Computed values

Q: What does optB86b-vdW give for Sc2Sn3 (space group Immm)?
A: The computed band gap is 0.00 eV.

Q: What does r2SCAN+rVV10 give for Hf4S4Se6W (space group P3m1)?
A: The computed band gap is 0.00 eV.

Task: estimate the QSGW result for ZnTe (space group P6422) (-3.6% biaxial strain in the (11-20) plane).
Answer: computed band gap 1.64 eV
In the lab, unstrained ZnTe (F-43m) shows a band gap of 2.26 eV.

Q: What does HSE06 give for 4H-SiC (space group P63mc) (+2.4% shear strain between [1-100] and [0001])?
A: The computed band gap is 3.06 eV.
Experimentally, unstrained SiC (4H polytype, P63mc) has a band gap of 3.26 eV.